Computed values

At the HSE06 level, K2TaNbO6 in Fm-3m shows a computed band gap of 3.10 eV. In experiments on KTa0.5Nb0.5O3 (alloy), the band gap is 3.6 eV. At the LDA level, GaAlP2 in R3m (+1.2% biaxial strain in the (0001) plane) shows a volume of 20.2 Å³/atom. According to PBE+D3(BJ), P2CO5 in Imm2 has a density of 2.726 g/cm³, a mean distance to the nearest neighbour of 1.501 Å, a lattice constant a of 2.729 Å, a lattice constant b of 4.893 Å, a lattice constant c of 14.04 Å and a mean distance from the P site to its first shell of neighbours of 2.098 Å. According to HSE06, a sheet of ZrAsBr (+2% biaxial strain in its plane) (remark: doubtful) has an electron affinity of 4.25 eV. At the PBE level, orthorhombic Na<sub>2</sub>PtO<sub>2</sub> in #71 shows a volume of 14.1 Å³/atom. Experiment gives it a volume of 13.71 Å³/atom (diffraction). At the PBE level, monoclinic InGaScAlO<sub>6</sub> in #8 ((001) biaxial strain, ε = +0.75%) shows a longest distance from Sc to its first shell of neighbours of 2.283 Å and a strain normal to the (001) plane of -0.448 %. At the r2SCAN level, cubic Au<sub>3</sub>Cu in #221 shows a lattice constant a of 4.013 Å, a density of 16.81 g/cm³, a mean distance to the nearest neighbour of 2.838 Å, a shortest distance from Cu to its first shell of neighbours of 2.838 Å and a longest distance from Cu to its first shell of neighbours of 2.838 Å. In the lab, Au3Cu (Pm-3m) shows a = 3.98 Å (cubic, ordered). According to SevenNet-0 (machine-learned potential), NbMoN2 in P-6m2 has a lowest optical phonon at the zone centre (negative if imaginary) of 54.07 cm⁻¹. According to PBE, monoclinic MgCdZn<sub>2</sub>O<sub>4</sub> in #6 has a hole mass (harmonic mean over directions) of 0.537 m_e. According to PET-MAD-S 1.6 (machine-learned potential), mohite (Cu<sub>2</sub>SnS<sub>3</sub>) ((001) biaxial strain, ε = -2%) has a volume of 19.5 Å³/atom. In experiments on unstrained Cu2SnS3 (Cc), the volume is 20.11 Å³/atom (diffraction). At the PBE level, tetragonal AgCu<sub>2</sub>AuSn<sub>2</sub> in #107 shows a volume of 18.9 Å³/atom. According to GW (G0W0 from PBE), antifluorite Na<sub>2</sub>Se (uniaxial [001] strain of -1%) has a computed smallest direct gap of 3.459 eV. At the r2SCAN level, a sheet of Ge2Al2S5 shows an electron affinity of 5.37 eV. At the PET-MAD-S 1.6+D3(BJ) (machine-learned potential) level, CaMgZn4As4 in P2/m (remark: without LO-TO splitting) shows a highest zone-center phonon of 234 cm-1. According to LDA, clinocervantite (SbO<sub>2</sub>) has a volume of 12.4 Å³/atom. In the lab, it shows a volume of 12.66 Å³/atom (diffraction). According to MACE-MPA-0 (machine-learned potential), Ga3AlS6 in R3 has a lowest optical phonon at the zone centre (negative if imaginary) of 63.29 cm⁻¹. At the PBEsol level, tetragonal ordered Ge<sub>0.5</sub>Si<sub>2.5</sub>N<sub>4</sub> in #82 ((100) biaxial strain, ε = +1.5%) shows a computed smallest direct gap of 3.447 eV. According to MACE-MPA-0+D3(BJ) (machine-learned potential), trigonal Hf<sub>2</sub>ZrSSe<sub>5</sub> in #156 ((0001) in-plane biaxial strain of +1.6%, no out-of-plane cell relaxation) (remark: without LO-TO splitting) has a highest zone-center phonon of 292 cm-1. At the PBE0@PBE level, orthorhombic GeSi<sub>2</sub>O<sub>6</sub> in #21 ((100) biaxial strain, ε = +3.6%) shows a computed smallest direct gap of 6.902 eV. According to revPBE, LiVF4 in I41md has a magnetic moment of 0.33 μB/atom. At the revPBE level, orthorhombic SnCdZnO<sub>3</sub> in #44 shows a density of states within about 0.2 eV of the Fermi level of 0.125 states/eV per atom. According to PBEsol, B2 CdAg has a density of 10.07 g/cm³, a mean distance to the nearest neighbour of 2.868 Å, a lattice constant a of 3.311 Å and a mean distance from the Cd site to its 8 nearest neighbours of 2.868 Å. When CdAg (Pm-3m) is measured, a = 3.325 Å (B2 (CsCl type)). According to PBE+D3(BJ), rhombohedral LuTlPI in #160 ((0001) biaxial strain, ε = -1.2%) has a volume of 29.5 Å³/atom. According to PBEsol, BiNbO4 in Cmmm (at 12 GPa) has a lattice constant a of 7.035 Å, a lattice constant b of 7.051 Å, a lattice constant c of 3.167 Å, a density of 7.736 g/cm³, a mean distance to the nearest neighbour of 2.001 Å and a shortest distance from O to its first shell of neighbours of 1.903 Å. In the lab, BiNbO4 (phase not stated) at ambient pressure shows a density of 7.297 g/cm³ (from XRD lattice parameters). At the PBEsol level, orthorhombic TaVWN<sub>3</sub> in #38 (under 1.5 GPa) shows a density of states within about 0.2 eV of the Fermi level of 0.396 states/eV per atom. At the SCAN level, tetragonal MnAu<sub>4</sub> in #87 shows a density of states within about 0.2 eV of the Fermi level of 0.283 states/eV per atom, a spin polarisation near the Fermi level of -3.69 % and a largest spin moment on one atom of 4.185 μB. In the lab, it shows an ordered moment of 4.15 μB (for Mn, ordered alloy). According to PET-MAD-S 1.6 (machine-learned potential), Ti2NbN3 in P-3m1 has a volume of 9.9 Å³/atom. According to PBE, monoclinic Ga<sub>2</sub>AlAs<sub>3</sub> in #9 has a formation energy of -0.39 eV/atom. According to PBE, a 2D sheet of MoS<sub>2</sub> (+1% in-plane uniaxial strain perpendicular to the shortest lattice vector) has an ionization potential of 5.90 eV. According to GW (G0W0 from PBE), cubic Ca<sub>3</sub>AsSb in #221 (uniaxial [110] strain of +2.4%) has a computed band gap of 0.85 eV. According to r2SCAN, monoclinic TaNb<sub>5</sub>Sb<sub>6</sub> in #8 has a volume of 21.3 Å³/atom. At the PBE level, monoclinic RuCoPd<sub>2</sub>Si<sub>8</sub> in #10 (under 2.5 GPa) shows a density of states within about 0.4 eV of the Fermi level of 0.285 states/eV per atom.